## anatase (titanium dioxide), +3% biaxial strain in the (100) plane
HSE06 results
calculated smallest direct gap: 3.943 eV
experiment: unstrained TiO2 (anatase, I41/amd): smallest direct gap = 3.5 eV

## α-alane (aluminum hydride)
GW (G₀W₀@PBE) results
calculated smallest direct gap: 4.340 eV
experiment: optical gap = 3.72 eV (powder, UV-vis diffuse reflectance absorption edge)

## rhombohedral rubidium germanium iodide in R3m, rhombohedral, +1.5% biaxial strain in the (10-10) plane
HSEsol results
calculated smallest direct gap: 0.682 eV

## SnSiC2 in P63mc, hexagonal
GW (G₀W₀@PBE) results
calculated smallest direct gap: 3.176 eV

## LaYS3 (lanthanum yttrium sulfide) in P3m1, trigonal
GW (G₀W₀@PBE) results
calculated smallest direct gap: 3.268 eV
experiment: LaYS3 (P21/m): band gap = 2.0 eV (at an unstated temperature)

## Pb2STe in R-3m, rhombohedral
optB88-vdW results
calculated smallest direct gap: 0.742 eV

## γ-HAlO2 in Cmc21, orthorhombic
GW (G₀W₀@PBE) results
calculated smallest direct gap: 8.118 eV

## Hf2SnPtS8 in P2/m, -0.8% uniaxial strain along [100]
HSE06@PBE results
calculated smallest direct gap: 1.585 eV

## BiTeCl in P63mc
HSEsol results
calculated smallest direct gap: 1.734 eV
experiment: band gap = 0.77 eV (an absorption edge that doping may raise slightly, at 5 K, by infrared transmission, on thin flakes)

## PbGe2Se3 in P-3m1, trigonal, on the lattice of PbSn2Se3
HSE06 results
calculated smallest direct gap: 0.856 eV

## LiBr (lithium bromide) in I4/mmm, tetragonal, on the lattice of LiCl
HSE06@PBE results
calculated smallest direct gap: 6.233 eV
experiment: unstrained LiBr (rock salt, Fm-3m): band gap = 7.6 eV (mostly low-temperature values)

## Zn5S3Se2 in R3m, rhombohedral, -1% uniaxial strain along [1-100]
PBE results
calculated smallest direct gap: 1.298 eV

## Cd5HgZn2Se8 in P3m1, trigonal, +2% uniaxial strain along [0001]
PBE+D3(BJ) results
calculated smallest direct gap: 0.215 eV

## YScO3 (yttrium scandate) in Pm-3m, cubic
PBE results
calculated smallest direct gap: 2.402 eV

## tetragonal lead titanate
PBE results
calculated smallest direct gap: 2.872 eV

## BiInS2Te in Imm2, at 4 GPa
HSE06@PBE results
calculated smallest direct gap: 1.083 eV

## rock-salt lithium fluoride
PBE results
calculated smallest direct gap: 9.395 eV
experiment: band gap = 14.2 eV

## In4Se3S in P3m1, trigonal
GW (G₀W₀@PBE) results
calculated smallest direct gap: 0.917 eV

## GeSb2Te4 (GST124), 2D sheet, +0.5% uniaxial strain in its plane, at right angles to a shortest lattice vector
LDA (VWN) results
calculated smallest direct gap: 0.519 eV

## Sc2Ge2Te5 in P-3m1, trigonal, +2.4% uniaxial strain along [11-20]
GLLB-SC results
calculated smallest direct gap: 1.130 eV

## BaSrZrTiO6 in Pmm2, orthorhombic, +1.5% uniaxial strain along [001], other dimensions held
vdW-DF-C09 results
calculated smallest direct gap: 2.457 eV

## Pb3SSe2 in P-3m1
HSE06@PBE results
calculated smallest direct gap: 0.565 eV

## Ba2ZrTiO6 in P4/mmm, tetragonal, -3% uniaxial strain along [110]
r2SCAN results
calculated smallest direct gap: 2.745 eV

## Sn3CdS4 in C2/m
vdW-DF-C09 results
remark: doubtful: the gap is so narrow that the bands may be crossed or inverted
calculated smallest direct gap: 0.554 eV

## O3-NaRhO2, +0.75% biaxial strain in the (0001) plane
HSE06 results
calculated smallest direct gap: 3.474 eV
experiment: unstrained NaRhO2 (R-3m): band gap = 1.8 eV (298 K, UV-vis diffuse reflectance)

## tetragonal bismuth oxychloride
PBE+D3(BJ) results
calculated smallest direct gap: 2.968 eV
experiment: smallest direct gap = 3.5 eV (298 K, optical absorption)

## alpha-Ga2O3 in R-3c
PBE0@PBE results
calculated smallest direct gap: 4.915 eV
experiment: smallest direct gap = 5.3 eV (α (corundum))

## K2TaNbO6 in Fm-3m, cubic
PBEsol results
calculated smallest direct gap: 1.765 eV

## SnGe3TeSe3 in Pm, monoclinic, +2.4% biaxial strain in the (001) plane
rVV10 results
calculated smallest direct gap: 0.733 eV

## LaAlO3 (lanthanum aluminate) in P3m1, trigonal
LDA results
calculated smallest direct gap: 2.761 eV
experiment: LaAlO3 (R-3c): band gap = 5.6 eV (single crystal, optical measurement)

## Ba2YInSe5 in Cmc21, orthorhombic, +1% biaxial strain in the (001) plane
HSE06@PBE results
calculated smallest direct gap: 1.958 eV
experiment: unstrained Ba2YInSe5 (Cmc21): band gap = 2.31 eV (powder, diffuse reflectance)

## WMoTe4 in P-6m2, hexagonal
LDA results
calculated smallest direct gap: 1.006 eV